Ag2Br3Cs (Immm) by HSE → ΔH_f -1.03 eV/atom
AgNiY (Imma) by LDA → volume 16.9 A^3/atom
Al5Ir4Rh (P4/m) by GGA-PBEsol (remark: without LO-TO splitting) → highest-frequency Γ mode without LO–TO splitting 393 cm-1
CIr2 (Pnnm) by r²SCAN+rVV10 → density of electronic states g(E) within roughly 0.2 eV on either side of the Fermi level 0.468 states/eV per atom
Cs2O5P2S (Imm2), +1% biaxial strain in the (001) plane by r²SCAN → a-axis length 6.865 Å, unit-cell parameter b 8.631 Å, unit-cell edge length c 8.124 Å, density 3.035 g cm⁻³, average nearest-neighbour interatomic distance 1.943 Å, smallest first-neighbour distance of sulfur 2.139 Å
rhombohedral BaTiO3 (R3m), +2.25% uniaxial strain along [11-20] by optB86b-vdW → volume 13.1 A^3/atom [measured: unstrained BaTiO3 (R3m): volume = 12.84 Å³/atom (diffraction)]
BMgN2Na (I-4m2), -2.25% uniaxial strain along [001], other dimensions held by r²SCAN → low-frequency dielectric constant 5.5
BaCu2Sn2 (C2/m) by WC → lowest optical-branch frequency at the BZ center (negative for an imaginary mode) 87.05 cm-1
In2O11Si4 (P-1) by rVV10 → lowest optical-branch frequency at the BZ center (negative for an imaginary mode) -219.5 cm-1
AuInNi2 (P4/mmm) by PBEsol+DMFT → largest screened d-shell local moment in the paramagnetic phase 0.089 μB, maximum instantaneous local moment of a d shell 0.977 μB, mass enhancement m*/m 1.482
CHf3O2 (I4/mmm) by BEEF-vdW → density of electronic states g(E) within roughly 0.2 eV on either side of the Fermi level 0.373 states/eV per atom
CGe3 (P3m1), -0.8% biaxial strain in the (10-10) plane by GGA-PBEsol → volume 16.8 A^3/atom
CN3V2W2 (Pm), on the lattice of Nb2V2CN3 by GGA-PBEsol → density of electronic states g(E) within roughly 0.2 eV on either side of the Fermi level 0.520 states/eV per atom
CaMg5Se6 (C2/m), at 2 GPa by r²SCAN (remark: without LO-TO splitting) → highest-frequency Γ mode without LO–TO splitting 328 cm-1
BaRhSi3 (I4mm) by SevenNet-0 (machine-learned potential) → elastic constant C44 26.32 GPa, Poisson's ratio (Voigt–Reuss–Hill average) 0.380, longitudinal wave speed c_L in a polycrystal 4.729 km s⁻¹, v_t (polycrystal) 2.081 km s⁻¹, Debye temperature from elastic constants 258.9 K
Ru3Si (Fm-3m) by LAK → net magnetization 0.96 μ_B/atom
Ir3Ti4V (I4/mmm) by HSE → density of electronic states g(E) within roughly 0.2 eV on either side of the Fermi level 0.194 states/eV per atom
Ba2Mg6N6Sr (P-31m) by r²SCAN → directionally averaged hole effective mass (harmonic mean) 0.527 m0, largest normal-mode wavenumber at the simulation cell's Brillouin-zone center 511.4 cm-1, E_mix (ref. SrMg2N2 and BaMg2N2, both P-3m1) 10.62 meV per atom
ordered LiTe0.5S1.5 (Cc) by r²SCAN (remark: doubtful: it relaxed to a cell whose proportions differ from the given one's by over 8%) → directionally averaged hole effective mass (harmonic mean) 1.191 m0, VRH shear modulus G 12.76 GPa, E_Hill 29.98 GPa, Poisson's ratio (Voigt–Reuss–Hill average) 0.175, longitudinal wave speed c_L in a polycrystal 3.252 km s⁻¹
Cu3HfMnZn (R3m) by LDA (remark: not the ground state) → density of electronic states g(E) within roughly 0.4 eV on either side of the Fermi level 0.841 states/eV per atom, spin polarization near the Fermi level -47.59 %, highest spin magnetic moment among all atomic sites 2.435 μB
CeCuGe (P6_3/mmc), -1.6% biaxial strain in the (0001) plane by r²SCAN → net magnetization 0.35 μ_B/atom [measured: unstrained CeCuGe (P63/mmc): saturation moment per atom = 0.4 μB (powder, 4.2 K, magnetization to 35 T extrapolated to zero field)]
In2S3 (C2/m), +3% biaxial strain in the (001) plane by MGGAC → calculated E_g 1.77 eV [measured: unstrained In2S3 (I41/amd): band gap = 2.1 eV]
ordered PbS0.8Te0.2 (R-3m) by r²SCAN (remark: doubtful) → effective mass of electrons 0.17 m0
Ta2Se (P4/nmm), -1.6% uniaxial strain along [110] by HSE06+D3(BJ) → calculated E_g 0.00 eV [measured: unstrained Ta2Se (P4/nmm): band gap = 0 eV (a metal, no gap)]
FNa3Te (Pm-3m), -2.4% biaxial strain in the (001) plane by r²SCAN → E_strain 5.811 meV per atom, mean in-plane stress σ_∥ (positive = tensile) -2.009 GPa
Mg3TaNb2N6 (C2/m) by PET-OMat-S (machine-learned potential) → ΔH_f -1.08 eV/atom
Rb2SnSrTe4 (I-42m) by PET-MAD-S 1.6 (machine-learned potential) → lowest optical-branch frequency at the BZ center (negative for an imaginary mode) 45.32 cm-1
InAl2P2As (I-4m2), -3.6% uniaxial strain along [110] by HSE → calculated E_g 1.86 eV
InPt2Zn (Pmm2), +1% biaxial strain in the (010) plane by rMS-RPBEl → density of electronic states g(E) within roughly 0.2 eV on either side of the Fermi level 0.269 states/eV per atom, avg. Fermi velocity v_F 10.36 10⁵ m/s, E_strain 2.429 meV per atom, mean in-plane stress σ_∥ (positive = tensile) 2.300 GPa
double perovskite La2LiNbO6, +3% shear strain between [001] and [010] by BEEF-vdW → calculated direct band gap 3.471 eV
Ba4O12PbZr3 (Im-3m) by vdW-DF-cx → effective mass of electrons 0.36 m0
Al2Se4Te (I4/m), -3% uniaxial strain along [110], other dimensions held by HSE → calculated direct band gap 2.601 eV